Computed values

When orthorhombic Ca2H3F (No. 26) is calculated with HSE06, the mean atomic volume is 12.4 Å3/atom.

We ran MACE-MPA-0 (machine-learned potential) on tetragonal Cr4W (No. 87) and found that its mean atomic volume is 12.8 Å3/atom.

We ran r2SCAN on monoclinic SnGe2Si3C2 (No. 8) and found that its mean atomic volume is 16.9 Å3/atom.

We ran PBEsol on Cu3AgCd2Ge2Se4Te4 (P1) and found that its mean atomic volume is 25.9 Å3/atom.

We ran HSE06 on tetragonal CaB2C2 (No. 140) and found that its mean atomic volume is 10.6 Å3/atom.

We ran PBEsol+D3 on CdSnO3 (R3c) and found that its mean atomic volume is 12.6 Å3/atom.

When monoclinic La4N2O3 (No. 12) is calculated with r2SCAN+rVV10, the mean atomic volume is 19.1 Å3/atom.

When monoclinic GaAl2Zn3Hf (No. 12) is calculated with HSEsol, the mean atomic volume is 17.7 Å3/atom.

When Rh2AgGa2 (P4/mbm) is calculated with PET-MAD-S 1.6 (machine-learned potential), the mean atomic volume is 14.7 Å3/atom.

When Pd4Ag2Au (C2) is calculated with r2SCAN, the mean atomic volume is 15.9 Å3/atom.

As measured, MgSiP2 (I-42d) has a volume of 20.65 Å³/atom (diffraction). When chalcopyrite MgSiP2 (No. 122) is calculated with r2SCAN+D3(BJ), the mean atomic volume is 20.5 Å3/atom.

As measured, InTlTe2 (I4/mcm) has a volume of 32.38 Å³/atom (diffraction). We ran PBEsol on TlSe-type InTlTe2 and found that its mean atomic volume is 31.2 Å3/atom.